compound & space group & case & method & remark & result & observed \\
\hline
TiNi2Si6 & P-3m1 & - & r2SCAN & - & unit-cell parameter a 3.696 Å; c lattice constant 10.70 Å; ρ 4.379 g cm⁻³; mean nearest-neighbour (NN) spacing 2.340 Å; distance from titanium to the closest atom in its first coordination shell 2.598 Å; distance from Ti to its farthest first-shell neighbor 2.737 Å & - \\
RuCo₂Ni₂Si₁₀ (ruthenium cobalt nickel silicide) & R3m, No. 160 & P = 3 GPa & r2SCAN & - & unit-cell parameter a 3.755 Å; c lattice constant 47.56 Å; ρ 5.294 g cm⁻³; mean nearest-neighbour (NN) spacing 2.285 Å & - \\
SiSSe & P21/c & +2% uniaxial strain along [001] & HSE06+D3 & - & unit-cell parameter a 6.878 Å; unit-cell parameter b 7.720 Å; c lattice constant 6.306 Å; ρ 2.913 g cm⁻³; mean nearest-neighbour (NN) spacing 2.176 Å; distance from sulfur to the closest atom in its first coordination shell 2.130 Å & unstrained SiSSe (phase not stated): density = 2.63 g/cm³ (orthorhombic, shock-synthesised) \\
Y₄RuNi₃ intermetallic & I4/mmm, No. 139 & (001)-plane biaxial strain: +0.75% & r2SCAN & - & unit-cell parameter a 4.807 Å; c lattice constant 26.88 Å; ρ 6.768 g cm⁻³; mean nearest-neighbour (NN) spacing 2.922 Å; distance from nickel to the closest atom in its first coordination shell 2.913 Å; distance from Ni to its farthest first-shell neighbor 2.946 Å & - \\
Ga₅InAl₂As₇Sb & Pm, No. 6 & [001] axis strained uniaxially by -1% & r2SCAN & - & unit-cell parameter a 7.099 Å; unit-cell parameter b 4.093 Å; c lattice constant 13.48 Å; ρ 5.011 g cm⁻³; mean nearest-neighbour (NN) spacing 2.471 Å; distance from gallium to the closest atom in its first coordination shell 2.424 Å & - \\
Al₂Ga₂B₃As₇ & R3m, No. 160 & - & HSE06 & - & unit-cell parameter a 3.734 Å; c lattice constant 65.17 Å; ρ 4.750 g cm⁻³; mean nearest-neighbour (NN) spacing 2.228 Å; distance from arsenic to the closest atom in its first coordination shell 2.065 Å; distance from As to its farthest first-shell neighbor 2.465 Å & - \\
ZrCrP & Pnma & - & r2SCAN & - & unit-cell parameter a 6.447 Å; unit-cell parameter b 3.739 Å; c lattice constant 7.657 Å; ρ 6.268 g cm⁻³; mean nearest-neighbour (NN) spacing 2.528 Å & - \\
β-tungstia & Pbcn, No. 60 & - & HSE06 & - & unit-cell parameter a 7.589 Å; unit-cell parameter b 7.701 Å; c lattice constant 7.551 Å; ρ 6.979 g cm⁻³; mean nearest-neighbour (NN) spacing 1.774 Å; distance from tungsten to the closest atom in its first coordination shell 1.761 Å & density = 7.16 g/cm³ (rhombic) \\
C₁₄H₁₆Cu₂N₈S₄ & P1̄, No. 2 & - & r2SCAN+D3(BJ) & - & unit-cell parameter a 7.269 Å; unit-cell parameter b 8.354 Å; c lattice constant 8.775 Å; ρ 1.941 g cm⁻³; mean nearest-neighbour (NN) spacing 1.224 Å; distance from carbon to the closest atom in its first coordination shell 1.080 Å & a = 7.668, b = 8.251, c = 8.861 Å (100 K, X-ray diffraction, on the paper's own axes) \\
Hf₂IrGa₃ intermetallic & R3̄m, No. 166 & - & r2SCAN & - & unit-cell parameter a 5.187 Å; c lattice constant 12.64 Å; ρ 12.82 g cm⁻³; mean nearest-neighbour (NN) spacing 2.719 Å & - \\
Cd2Sn2SiO8 & C2/m & - & r2SCAN & - & unit-cell parameter a 12.68 Å; unit-cell parameter b 3.112 Å; c lattice constant 10.10 Å; ρ 6.125 g cm⁻³; mean nearest-neighbour (NN) spacing 1.951 Å; lattice angle β of the conventional cell 122.7 deg & - \\
CdZn₃O₄ (cadmium zinc oxide) & P4̄m2, No. 115 & (001)-plane biaxial strain: -0.75% & HSE06 & - & unit-cell parameter a 3.290 Å; c lattice constant 9.592 Å; ρ 5.958 g cm⁻³; mean nearest-neighbour (NN) spacing 2.014 Å; distance from oxygen to the closest atom in its first coordination shell 1.989 Å; distance from O to its farthest first-shell neighbor 2.186 Å & - \\
MoMnIrGe (molybdenum manganese iridium germanide) & F4̄3m, No. 216 & - & r2SCAN & doubtful & unit-cell parameter a 6.080 Å; ρ 12.29 g cm⁻³; mean nearest-neighbour (NN) spacing 2.633 Å & - \\
Pb₂Sn₂SSe₃ & P3m1, No. 156 & - & r2SCAN & - & unit-cell parameter a 5.082 Å; c lattice constant 12.37 Å; ρ 5.526 g cm⁻³; mean nearest-neighbour (NN) spacing 2.835 Å; distance from lead to the closest atom in its first coordination shell 2.911 Å; distance from Pb to its farthest first-shell neighbor 3.440 Å & - \\
C₂₄H₁₄N₂O₂S₂ & P2₁/c, No. 14 & - & HSE06+D3 & - & unit-cell parameter a 6.659 Å; unit-cell parameter b 4.792 Å; c lattice constant 28.79 Å; ρ 1.543 g cm⁻³; mean nearest-neighbour (NN) spacing 1.184 Å; lattice angle β of the conventional cell 92.13 deg & a = 6.732, b = 4.781, c = 28.098 Å (single crystal, 100 K, synchrotron single-crystal X-ray diffraction, on the paper's own axes) \\
VTaNbN₃ (vanadium tantalum niobium nitride) & P3m1, No. 156 & - & r2SCAN & - & unit-cell parameter a 3.054 Å; c lattice constant 7.484 Å; ρ 10.08 g cm⁻³; mean nearest-neighbour (NN) spacing 2.138 Å; distance from nitrogen to the closest atom in its first coordination shell 2.095 Å; distance from N to its farthest first-shell neighbor 2.229 Å & - \\
Cs₂InBiI₆ (cesium indium bismuth iodide) & R3, No. 146 & - & PBEsol & - & unit-cell parameter a 8.825 Å; c lattice constant 20.90 Å; ρ 4.775 g cm⁻³; mean nearest-neighbour (NN) spacing 3.246 Å; distance from iodine to the closest atom in its first coordination shell 3.065 Å; distance from I to its farthest first-shell neighbor 3.196 Å & - \\
BaMgIn₃ intermetallic & I4̄m2, No. 119 & - & r2SCAN & - & unit-cell parameter a 4.835 Å; c lattice constant 12.60 Å; ρ 5.707 g cm⁻³; mean nearest-neighbour (NN) spacing 3.076 Å; distance from indium to the closest atom in its first coordination shell 2.873 Å; distance from In to its farthest first-shell neighbor 2.963 Å & - \\
Sc5MnBi3 & P63/mcm & - & PBE & - & unit-cell parameter a 8.872 Å; c lattice constant 6.038 Å & - \\
Cu₃In intermetallic & Fm3̄m, No. 225 & - & r2SCAN & - & unit-cell parameter a 6.048 Å; ρ 9.171 g cm⁻³; mean nearest-neighbour (NN) spacing 2.619 Å & - \\
WNi₄Al₃ intermetallic & I4/mmm, No. 139 & [001] axis strained uniaxially by -2% & r2SCAN & - & unit-cell parameter a 4.216 Å; c lattice constant 11.04 Å; ρ 8.458 g cm⁻³; mean nearest-neighbour (NN) spacing 2.507 Å; distance from aluminum to the closest atom in its first coordination shell 2.495 Å; distance from Al to its farthest first-shell neighbor 2.981 Å & - \\
chalcopyrite-type CuPN₂ & - & [001] axis strained uniaxially by -1.6% & HSE06 & - & unit-cell parameter a 4.511 Å; c lattice constant 7.500 Å; ρ 5.332 g cm⁻³; mean nearest-neighbour (NN) spacing 1.756 Å; distance from nitrogen to the closest atom in its first coordination shell 1.635 Å; distance from N to its farthest first-shell neighbor 1.635 Å & unstrained CuPN2 (I-42d): a = 4.503, c = 7.616 Å (powder X-ray diffraction) \\
Ba₂CrNbO₆ (barium chromium niobium oxide) & Fm3̄m, No. 225 & - & PBEsol & not the ground state & unit-cell parameter a 7.987 Å; ρ 6.721 g cm⁻³; mean nearest-neighbour (NN) spacing 2.162 Å; distance from barium to the closest atom in its first coordination shell 2.824 Å; distance from Ba to its farthest first-shell neighbor 2.824 Å & a = 8.055 Å (powder, Rietveld refinement) \\
Co₆BSiGe & P6̄, No. 174 & ferromagnetic configuration & PBEsol & - & unit-cell parameter a 6.276 Å; c lattice constant 2.653 Å; ρ 8.534 g cm⁻³; mean nearest-neighbour (NN) spacing 2.192 Å & - \\